With DFT (PBEsol), we obtain for orthorhombic Cu1 Sr2 Zn1 in Amm2 a resistivity ρ at 300 K of 20.1 micro-ohm cm. As measured, ZrO2 (monoclinic, P21/c) has a highest zone-centre phonon of 753 cm⁻¹ (powder, Raman spectroscopy). With DFT (PBEsol), we obtain for cubic ZrO2 in Fm-3m (remark: without LO-TO splitting) a highest Γ-point phonon frequency of 566 cm^-1. With r2SCAN meta-GGA, we obtain for rhombohedral C2 Ge2 Pb5 Sn1 in R3m (remark: without LO-TO splitting) a highest Γ-point phonon frequency of 507 cm^-1. With PET-OMAD-S (machine-learned potential), we obtain for trigonal As3 In6 N1 P2 in P3m1 (-2% biaxial strain in the (0001) plane) a volume of 24.4 A^3/atom.